Calculated properties

Within PET-OMAD-S (machine-learned potential), Al3NPAs [P3m1] is found to have a formation energy of -0.50 eV per atom. Within SevenNet-l3i5 (machine-learned potential), Co$_{3}$PdSi$_{4}$ [R3] is found to have a lowest optical phonon at the zone centre (negative if imaginary) of 113.7 cm⁻¹. Within MACE-MPA-0 (machine-learned potential), B1 rubidium chloride (remark: without LO-TO splitting) is found to have a highest zone-center phonon of 98 cm⁻¹. As measured, RbCl (Fm-3m) has a highest zone-centre phonon of 118 cm⁻¹ (film, far-infrared transmission). Within DFT-PBE, TaNbC [P-3m1] (-0.75% biaxial strain in the (11-20) plane) is found to have a volume of 13.9 Å³ per atom. cuprite (red copper oxide) (strained +6.75% in shear between [001] and [110]) was studied in DFT-PBE (remark: without LO-TO splitting), where its highest zone-center phonon equals 614 cm⁻¹. Experiment gives unstrained Cu2O (cuprite, Pn-3m) a highest zone-centre phonon of 605 cm⁻¹ (single crystal, infrared reflectance with Kramers-Kronig transformation). Within PBE+D3(BJ), AgGaSSe [Amm2] is found to have a formation energy of -0.28 eV per atom. TiTaNbAl$_{9}$ [Fmm2] (strained +3% in shear between [001] and [010]) was studied in DFT-r2SCAN, where its mean distance to the nearest neighbour equals 2.695 Å, its shortest distance from Ta to its first shell of neighbours equals 2.707 Å and its longest distance from Ta to its first shell of neighbours equals 2.907 Å. WHfSTe3 [P3m1] (on the lattice of WMoSTe3) was studied in rev-vdW-DF2, where its calculated band gap equals 0.00 eV.